DFT results

At the PET-OMat-S (machine-learned potential) level, a phosphorus-for-sulfur substitution (P_S) (next to 2 Cd, 1 Co and 1 Sb) in CoCdSb2S2 in Pm, no. 6 (on 1 of 8 sublattice sites) shows a ΔE_sub of 0.72 eV. According to optB86b-vdW, a (100) slab of SnSi2Ge3 in I-4m2, no. 119 (H-terminated 6.1 Å slab) (remark: doubtful: it includes the strain energy of another functional's geometry) has an excess energy per unit surface area vs. the bulk and free H2 molecules of 0.444 J/m2. At the rSCAN level, Te substituting for Sb (next to 4 In) in InGaSb2 in R3m (25% Te) (remark: doubtful) shows a density of electronic states g(E) within roughly 0.4 eV on either side of the Fermi level of 0.339 states/eV per atom. At the PBEsol level, BeTa2 in I4/mcm shows a unit-cell parameter a of 5.989 Å, a c lattice constant of 4.840 Å, a density ρ of 14.19 g/cm³, an avg. NN distance r_NN of 2.509 Å and a shortest interatomic distance d_min of 2.420 Å. In experiments on it, a = 6.01, c = 4.89 Å (C16). According to SevenNet-l3i5 (machine-learned potential), LaY in P-6m2 has a formation energy per atom of 0.02 eV per atom. At the r2SCAN level, a (010) slab of Zr3Ti2VC6 in C2/m, no. 12 (9.6 Å thick film) shows a work function of 3.11 eV. According to MACE-MPA-0 (machine-learned potential), Mg4ZnHg3Se2Te6 in Cm, no. 8 has a G_H of 14.18 GPa, an isotropic Young's modulus in the Voigt–Reuss–Hill (VRH) scheme of 37.65 GPa, a highest Γ-point phonon frequency of the simulation cell of 245.5 cm⁻¹, an enthalpy of mixing ΔH_mix from the Pmm2 end members Mg2Hg2SeTe3 and Mg2Zn2SeTe3 of 1.805 meV atom⁻¹, a Poisson's ratio ν_H in the Hill approximation of 0.327 and a v_L (polycrystal) of 3.235 km/s. At the PBE+D3(BJ) level, the (001) surface of BaS2 in Cmcm (15.0 Å film) shows a specific surface energy of 0.52 J/m2. According to PBE, a 2D sheet of GeSb2Se2Te2 in R3m, no. 160 (1 layer thick) (remark: doubtful) has an electron affinity of 5.03 eV. At the HSE06 level, an indium-for-germanium substitution (In_Ge) (site 2 of 3) in SnGe3 in P-3m1, no. 164 (on 1 of 24 sublattice sites) (remark: doubtful: the step to a band edge, which was taken from another method's bands, may not hold here) shows a computed highest occupied to lowest unoccupied eigenvalue gap of 0.000 eV. According to mBJ, InGaScAlO6 in Cm, no. 8 has a hole eff. mass (directional harmonic avg.) of 3.640 m₀. According to PET-OMAD-S (machine-learned potential), a (0001) slab of CoAlO3 in R-3, no. 148 (8.6 Å thick film) has a specific surface energy of 1.56 J/m2. At the PBEsol level, the (110) surface of Ni2AuSn in Fm-3m (4.3 Å film) shows a specific surface energy of 1.28 J/m2. According to LDA, an antimony-for-molybdenum substitution (Sb_Mo) (next to 3 S and 3 Se) in Mo2S3Se in Pmn2_1, no. 31 (with 12.5% antimony) (remark: doubtful: the moment doesn't fit the electron count, so bands are partly filled on this k-mesh) has a total magnetization of the cell of 0.879 Bohr magnetons and a maximum site-projected spin moment of 0.163 Bohr magnetons. According to PET-OMAD-S (machine-learned potential), WMo7N8 in P2/m has a bulk modulus of 348 GPa. At the PBE+D3(BJ) level, a 2D sheet of Ga2TeSe in P6_3mc, no. 186 (2 layers thick) shows an electron effective mass m* of 0.14 m₀. At the r2SCAN level, Cd4S3Se in P3m1, no. 156 shows a unit-cell parameter a of 4.206 Å and a c lattice constant of 13.69 Å. At the PBEsol level, ScInN2 in R-3m, no. 166 shows a computed bandgap energy of 1.83 eV. At the PBE+D3(BJ) level, a phosphorus-for-sulfur substitution (P_S) in Al2SeS in P-6m2, no. 187 (on 1 of 8 sublattice sites) shows a unit-cell parameter a of 3.664 Å, a c lattice constant of 15.65 Å, a mean dopant-site bond length (CN = 3) of 2.321 Å and an atomic volume change ΔΩ/Ω_0 of -0.702 %. At the PBEsol level, a (100) slab of CaMnSi in P4/nmm, no. 129 (3.9 Å thick film) shows a work function of 2.78 eV. At the LDA level, a (110) slab of rock-salt thallium monoiodide (7.6 Å thick film) shows a computed minimum direct band gap of 1.763 eV. In experiments on bulk TlI (Cmcm), the band gap is 2.87 eV (single crystal, 2 K, polarised reflectance). At the PBE level, Co10Ag3Pd in Pm shows a density of electronic states g(E) within roughly 0.4 eV on either side of the Fermi level of 0.993 states/eV per atom, a spin polarisation in the vicinity of the Fermi level of -67.22 %, a maximum site-projected spin moment of 1.806 Bohr magnetons and an enthalpy of mixing ΔH_mix from the R-3m end members Co5Pd2 and Co5Ag2 of 3.068 meV atom⁻¹. According to LDA, the (010) surface of In2Ga2P3Bi in Cm (4.1 Å film) has an ionization potential of 5.26 eV. At the PBEsol level, an aluminum-for-gallium substitution (Al_Ga) in full-Heusler Co2ZrGa in Fm-3m, no. 225 (on 1 of 8 sublattice sites) shows a density of electronic states g(E) within roughly 0.4 eV on either side of the Fermi level of 0.600 states/eV per atom, a spin polarisation in the vicinity of the Fermi level of 32.73 %, a total magnetization of the cell of 7.86 Bohr magnetons and a maximum site-projected spin moment of 0.562 Bohr magnetons. According to LDA, a (010) slab of GeSi4C in Cm, no. 8 (3.6 Å thick film) has a computed bandgap energy of 0.82 eV. According to HSE06@PBE, the (110) surface of HfZrO4 in I41/a (7.1 Å film) has a computed minimum direct band gap of 5.615 eV. According to PBE+D3, an arsenic-for-sulfur substitution (As_S) (site 7 of 7) in Sn4S7Se in Pm, no. 6 (on 1 of 14 sublattice sites) (remark: doubtful) has a total magnetization of the cell of 0.979 Bohr magnetons. According to PBE, AlBP2 in P-4m2, no. 115 (remark: doubtful) has a static dielectric constant κ of 11.1. At the r2SCAN+D3(BJ) level, HfSnS2Se2 in P2/m, no. 10 shows a mean interlayer spacing ⟨d⟩ of 6.090 Å. At the RPBE level, the (110) surface of WMoN2 in Pmm2 (9.1 Å film) shows a density of electronic states g(E) within roughly 0.2 eV on either side of the Fermi level of 0.663 states/eV per atom. According to PBEsol, a neutral Pd vacancy in FePd in P63/mmc (36-atom cell, Fe-rich) has an E_form of 2.07 eV. According to PBE, dipotassium hexachlorotungstate in Fm-3m, no. 225 has a V/N of 27.7 Å^3/atom.